Simulation summary

compound	symmetry	case	theory	MLIP-predicted lowest ω_opt(Γ) (< 0 if imaginary) [cm⁻¹]	maximum phonon frequency at Γ from a machine-learned interatomic potential (no NAC) [cm⁻¹]	phonon ω_min over cell-doubling q (ML potential, < 0 if imaginary) [cm⁻¹]	frequency of the most unstable phonon mode with a machine-learned interatomic potential (negative, or 0 if all modes are stable) [cm⁻¹]	upper limit of the phonon spectrum predicted by an ML potential [cm⁻¹]	mean phonon frequency ⟨ω⟩ (MLIP) [cm⁻¹]	expt.
TaGa₃Sr₃Si₂O₁₄	P321, trigonal	-	a learned potential, harmonic, on a structure that the potential relaxed and DFT didn't	67	1011	55	0	1057	404	-
BaY2O4	Pnma	-	a learned potential, harmonic, on a structure that the potential relaxed and DFT didn't	60	584	43	0	617	284	-
Ir₄Y₅Si₁₀	P4/mbm, tetragonal	-	a learned potential, harmonic, on a structure that the potential relaxed and DFT didn't	49	448	35	0	457	218	-
CoNa₂GeO₄	Pmn2₁, orthorhombic	-	a learned potential, harmonic, on a structure that the potential relaxed and DFT didn't	86	790	17	0	818	348	-
defect chalcopyrite In₂HgTe₄	-	-	a learned potential, harmonic, on a structure that the potential relaxed and DFT didn't	40	183	22	0	189	103	-
MgSiO3	P-1	element: Mg	a learned potential, harmonic, on a structure that the potential relaxed and DFT didn't	96	1145	52	0	1207	496	MgSiO3 (R-3): highest zone-centre phonon = 802 cm⁻¹ (powder, 293 K, Raman spectroscopy)
SrSb₂Se₄	R3̄m, rhombohedral	-	a learned potential, harmonic, on a structure that the potential relaxed and DFT didn't	33	206	20	0	220	112	-
AlYC	Cmcm, orthorhombic	element: C	a learned potential, harmonic, on a structure that the potential relaxed and DFT didn't	161	612	46	0	646	323	-
HT-PtTiGe	Pnma, orthorhombic	element: Pt	a learned potential, harmonic, on a structure that the potential relaxed and DFT didn't	64	308	50	0	308	182	-